{"compound": "SrPt2S4", "space_group": "P21/m, no. 11", "method": "r²SCAN", "electrons per atom (filled shells, Pt 5d)": 8.7, "band centre from the valence band top (filled shells, Pt 5d) [eV]": -2.72, "electrons per atom (filled shells, S 3p)": 4.6, "band centre from the valence band top (filled shells, S 3p) [eV]": -3.59}
{"compound": "GdPt", "space_group": "Pnma", "method": "r²SCAN", "magnetisation [T]": 1.88, "spin polarisation at Fermi level [%]": 9, "measured": "saturation moment per atom = 3.35 μB (polycrystal, 4.2 K, spontaneous magnetization)"}